Computed values

According to DFT (r2SCAN), monoclinic ZnTa2O6 (space group C2/m, monoclinic) (keeping the CdTa2O6 lattice) (remark: without LO-TO splitting) has a highest optical phonon frequency at Γ of 845 1/cm.

At the DFT (r2SCAN) level, orthorhombic MoNi5 (space group Cmmm, orthorhombic) (at p = 8 GPa) (remark: without LO-TO splitting) shows a highest optical phonon frequency at Γ of 291 1/cm.

According to GFN1-xTB (tight binding), rock-salt InN (+1.5% [110] uniaxial strain) (remark: without LO-TO splitting) has a highest optical phonon frequency at Γ of 261 1/cm. Experimentally, InN (F-43m) has a highest zone-centre phonon of 457 cm⁻¹ (film, Raman scattering).

At the hybrid DFT (HSE06) level, trigonal Si3C (space group P-3m1, trigonal) (+3% [11-20] uniaxial strain, lateral dimensions fixed) (remark: without LO-TO splitting) shows a highest optical phonon frequency at Γ of 769 1/cm.